First-principles data

indium aluminum antimonide (In2AlSb3) (space group I-4m2) (+0.5% biaxial strain in the (001) plane) was studied in HSE06@PBE, where its theoretical minimum direct band gap equals 0.746 eV.
Within PBE0@PBE, wurtz-stannite Li2CdSnS4 (+3.6% biaxial strain in the (001) plane) is found to have a theoretical minimum direct band gap of 3.389 eV. When unstrained Li2CdSnS4 (Pmn21) is measured, the band gap is 3.26 eV (powder, diffuse reflectance).
Mg3Zn3Al4N8 (space group C2) was studied in PBE0, where its theoretical minimum direct band gap equals 4.221 eV.
Mg3ZnO4 (space group Cmmm) (-2% biaxial strain in the (001) plane) was studied in DFT (PBEsol), where its theoretical minimum direct band gap equals 3.512 eV.
Within HSE03, BiNbO4 (space group Cmmm) (at 12 GPa) is found to have a theoretical minimum direct band gap of 1.859 eV. In experiments on BiNbO4 (P-1) at ambient pressure, the band gap is 3.36 eV (powder, diffuse reflectance).
w-BN (space group P63mc) (+3% biaxial strain in the (0001) plane) was studied in PBE+D3(BJ), where its theoretical minimum direct band gap equals 7.790 eV. As measured, BN (hexagonal (layered), P63/mmc) has a smallest direct gap of 6.42 eV (film, 300 K, photocurrent excitation spectroscopy).
MgCd5Se3Te3 (space group P3m1) (+1% uniaxial strain along [0001]) was studied in HSE06@PBE, where its theoretical minimum direct band gap equals 0.997 eV.
Within HSE06@PBE, Y3Si6N11 (space group P4bm) (+3% biaxial strain in the (001) plane, other dimensions held) is found to have a theoretical minimum direct band gap of 4.484 eV.
Within GW (G0W0@PBE), rhombohedral potassium hexafluoroarsenate (+3% uniaxial strain along [11-20]) is found to have a theoretical minimum direct band gap of 9.754 eV.
Within HSE06@PBE, HfZrSn2S8 (space group C2/m) is found to have a theoretical minimum direct band gap of 1.206 eV.
ZrSnSe4 (space group P-3m1) was studied in GW (G0W0@PBE), where its theoretical minimum direct band gap equals 1.589 eV.
tetragonal rutile tin dioxide (+3% uniaxial strain along [001]) was studied in HSE06@PBE, where its theoretical minimum direct band gap equals 2.511 eV. In experiments on unstrained SnO2 (rutile, P42/mnm), the band gap is 3.7 eV (0 K).